Simulation summary

r2SCAN run on rhombohedral C5 Nb2 Ta2 Ti1 in R3m, at 8 GPa finished: volume change = -2.429 %
r2SCAN run on tetragonal Mo5 Ti2 in I4/mmm finished: electronic density of states near the Fermi level (within about 0.2 eV) = 0.779 states/eV per atom, arithmetic mean of the Voigt and Reuss shear moduli = 84.81 GPa, Young's modulus (Voigt–Reuss–Hill average) = 224.5 GPa, elastic stiffness c11 = 383.1 GPa, elastic stiffness c12 = 137.6 GPa, elastic stiffness c13 = 135.0 GPa
PET-MAD-S 1.6 (machine-learned potential) run on rhombohedral Hf6 Pt1 Sn1 in R-3 finished: average volume per atom = 20 Å³/atom
HSE06 run on tetragonal Al1 Ca2 Ga1 N2 in P4mm finished: calculated band gap = 0.0 eV
r2SCAN run on tetragonal Ca1 Cu1 Fe1 Ge2 in I-4m2 (remark: not the ground state; doubtful) finished: average volume per atom = 17 Å³/atom
SevenNet-0 (machine-learned potential) run on tetragonal Al2 Lu1 Pt2 in P4/nmm finished: elastic stiffness c44 = 13.35 GPa, ν (Hill average) = 0.455
rev-vdW-DF2 run on Ga5Al3TeSe7 in P3m1 finished: reciprocal of the direction-averaged inverse hole effective mass = 0.268 m₀
sX-LDA run on cubic Hf1 Ta3 in Fm-3m finished: calculated band gap = 0.0 eV
PET-MAD-S 1.6 (machine-learned potential) run on Ca4P2ClI in R-3m finished: average volume per atom = 28 Å³/atom
r2SCAN run on cubic Co1 Ge1 Ru1 Zr1 in F-43m finished: average volume per atom = 15 Å³/atom
PBEsol run on rhombohedral Pb3 S1 Te3 Zn1 in R3m finished: conduction-band effective mass = 0.43 m₀
r2SCAN+D3(BJ) run on C8H26B2N4 in P-1 finished: calculated band gap = 4.3 eV
PBEsol run on CdZnTe2 in R3m, -3% biaxial strain in the (0001) plane, other dimensions held finished: mean nearest-neighbour (NN) spacing = 2.623 Å, shortest Cd–neighbor distance in the first coordination shell = 2.720 Å, longest center-to-vertex distance in the Cd coordination polyhedron = 2.740 Å
LC-ωPBE run on orthorhombic V2O5 (vanadium pentoxide) in Pnma finished: calculated band gap = 9.0 eV; vs lab value: V2O5 (Pmmn): band gap = 2.3 eV
PBEsol run on rhombohedral Cr1 N7 Ti5 Zr1 in R3m finished: ρ = 5.993 g/cc, mean nearest-neighbour (NN) spacing = 2.105 Å, unit-cell parameter a = 3.012 Å, length of lattice vector c = 50.86 Å, Zr-site bond length averaged over the 6 nearest neighbours = 2.226 Å
r2SCAN run on La3GeS2 in C2/m, C2/m order finished: electronic density of states near the Fermi level (within about 0.4 eV) = 0.334 states/eV per atom, energy relative to the Immm ordering = 9.007 meV per atom
PBEsol run on tetragonal Fe1 Mn4 Ta5 in P4/mmm, at 16 GPa finished: calculated band gap = 0.0 eV
PBEsol run on monoclinic Cd1 Cu2 Se2 Si1 Te2 in C2 finished: calculated band gap = 0.3 eV
HISS run on C23H6F10O2S2 in P-1, at 2 GPa finished: calculated minimum direct band gap = 1.824 eV
r2SCAN run on rhombohedral Ni2 Pd1 Y4 Zn1 in R-3m finished: formation energy from the elements = -0.5 eV atom⁻¹
r2SCAN+SOC run on V2GaC in P63/mmc finished: electronic density of states near the Fermi level (within about 0.2 eV) = 0.567 states/eV per atom
HSE06 run on tetragonal Ge1 S1 U1 in I4/mmm finished: electronic density of states near the Fermi level (within about 0.2 eV) = 0.202 states/eV per atom, spin polarization around the Fermi energy = 20.70 %, maximum spin magnetic moment on a single atom = 1.898 μ_B; vs lab value: Ge1 S1 U1 (ZrSiS type, P4/nmm): ordered moment = 1.3 μB (for U)
MACE-MPA-0 (machine-learned potential) run on Pb4Fe3O8Cl in P4/mmm, at 3 GPa finished: average volume per atom = 15 Å³/atom; vs lab value: Pb4Fe3O8Cl (P4mm) at ambient pressure: volume = 14.70 Å³/atom (diffraction)
evGW0@r2SCAN run on Y6ScInN8 in P2/m, +0.8% uniaxial strain along [100] finished: calculated minimum direct band gap = 1.090 eV